{"compound": "Cd2TiSe2S2", "space_group": "Fmm2, No. 42", "method": "HSE06 hybrid DFT", "theoretical energy gap [eV]": 2.11}
{"compound": "Ge5Si2C", "space_group": "P3m1, No. 156", "system": "uniaxially strained by +0.75% along [11-20]", "method": "r2SCAN meta-GGA", "theoretical energy gap [eV]": 0.00}
{"compound": "D023 Pd3In", "system": "[001] axis strained by +2%, remaining dimensions unchanged", "method": "HSE06 hybrid DFT", "theoretical energy gap [eV]": 0.00}
{"compound": "TlSbF6", "space_group": "R-3m, No. 166", "system": "+1.5% shear, axes [1-100] and [11-20]", "method": "DFT-LDA", "theoretical energy gap [eV]": 4.40}
{"compound": "Hf3Si2 (hafnium silicide)", "space_group": "P4/mbm, No. 127", "system": "-1% (110) biaxial strain", "method": "r2SCAN meta-GGA", "theoretical energy gap [eV]": 0.00}
{"compound": "h-BN", "system": "under 8 GPa", "experimental value": "BN (hexagonal (α-BN), P63/mmc) at ambient pressure: band gap = 6.0 eV (approximate)", "method": "HSE06 hybrid DFT", "remark": "doubtful: the step to a band edge, which was taken from another method's bands, may not hold here", "theoretical energy gap [eV]": 5.39}
{"compound": "Ir-Cu compound IrCu7", "space_group": "P4/mmm, No. 123", "method": "r2SCAN+SOC", "theoretical energy gap [eV]": 0.00}
{"compound": "MgS", "space_group": "P42/mnm", "method": "HSE06 hybrid DFT", "theoretical energy gap [eV]": 4.49}
{"compound": "TaVNi6", "space_group": "Cmmm", "system": "+2% uniaxial strain along [100]", "method": "MN15-L", "theoretical energy gap [eV]": 0.00}
{"compound": "AlB2N3", "space_group": "P-4m2, No. 115", "method": "HSE06 hybrid DFT", "theoretical energy gap [eV]": 3.55}
{"compound": "Tl3VSe2S2", "space_group": "Fmm2, No. 42", "method": "SCAN0", "theoretical energy gap [eV]": 3.20}
{"compound": "AgP2 (silver phosphide)", "space_group": "P2_1/c, No. 14", "method": "evGW0@r2SCAN", "theoretical energy gap [eV]": 1.08}
{"compound": "B19 WIr", "system": "+1.5% (100) biaxial strain", "method": "WC", "theoretical energy gap [eV]": 0.00}
{"compound": "Ni-Cu compound NiCu2", "space_group": "I4/mmm, No. 139", "method": "HSE06 hybrid DFT", "theoretical energy gap [eV]": 0.00}
{"compound": "ordered PbSe0.25Te0.75", "space_group": "P4/mmm, No. 123", "system": "+3% (110) biaxial strain", "method": "HSE06 hybrid DFT", "theoretical energy gap [eV]": 0.83}
{"compound": "SiO2", "space_group": "P6_322, No. 182", "system": "[0001] axis strained by +2.4%, remaining dimensions unchanged", "experimental value": "unstrained SiO2 (phase not stated): band gap = 9.0 eV (indirect)", "method": "HSE06 hybrid DFT", "theoretical energy gap [eV]": 7.23}
{"compound": "chalcostibite CuSbS2", "system": "uniaxially strained by +0.5% along [001]", "experimental value": "unstrained CuSbS2 (Pnma): band gap = 1.4 eV (powder, diffuse reflectance)", "method": "HSE06 hybrid DFT", "theoretical energy gap [eV]": 1.60}
{"compound": "Nb-Ir-Co compound NbIrCo", "space_group": "P6_3/mmc, No. 194", "system": "[11-20] axis strained by +3.6%, remaining dimensions unchanged", "method": "HSE06 hybrid DFT", "theoretical energy gap [eV]": 0.00}
{"compound": "Gd-Ag-Al compound Gd3Ag2Al", "space_group": "P4/mmm, No. 123", "method": "r2SCAN meta-GGA", "theoretical energy gap [eV]": 0.00}
{"compound": "BaCuP", "space_group": "I41md", "method": "vdW-DF2", "remark": "doubtful: the gap is so narrow that the bands may be crossed or inverted", "theoretical energy gap [eV]": 0.13}
{"compound": "Li6YLuSb4 (lithium yttrium lutetium antimonide)", "space_group": "C2/m, No. 12", "method": "HISS", "theoretical energy gap [eV]": 0.37}
{"compound": "Sn2Zn3Te5", "space_group": "I-4m2", "method": "GGA-PBEsol", "theoretical energy gap [eV]": 0.15}
{"compound": "LiCaAs (lithium calcium arsenide)", "space_group": "P6_3/mmc, No. 194", "method": "QSGW", "theoretical energy gap [eV]": 2.29}
{"compound": "Hg4CdSe4Te", "space_group": "Imm2", "method": "HSEsol", "theoretical energy gap [eV]": 0.00}
{"compound": "CdZn2In2O6 (cadmium zinc indium oxide)", "space_group": "R3m, No. 160", "system": "-3% (11-20) biaxial strain", "method": "DSH", "theoretical energy gap [eV]": 2.91}
{"compound": "SnGe2 (tin germanide)", "space_group": "P-3m1, No. 164", "system": "+0.5% (0001) biaxial strain", "method": "HSE06 hybrid DFT", "theoretical energy gap [eV]": 0.00}
{"compound": "Mg4NiCu", "space_group": "I422", "method": "DFT-LDA", "theoretical energy gap [eV]": 0.00}
{"compound": "Ag-Cu compound Ag7Cu", "space_group": "Fmmm, No. 69", "method": "HSE06 hybrid DFT", "theoretical energy gap [eV]": 0.00}
{"compound": "WNbS2Se2", "space_group": "P3m1, No. 156", "method": "HSE06+D3(BJ)", "theoretical energy gap [eV]": 0.00}
{"compound": "TiSn2S3Se3", "space_group": "P3m1, No. 156", "method": "vdW-DF3-opt1", "theoretical energy gap [eV]": 0.17}
{"compound": "Ge3P2As", "space_group": "C2/m, No. 12", "method": "HSE06 hybrid DFT", "theoretical energy gap [eV]": 0.00}
{"compound": "Hf2ZnN (hafnium zinc nitride)", "space_group": "R-3m, No. 166", "method": "GGA-PBEsol", "theoretical energy gap [eV]": 0.00}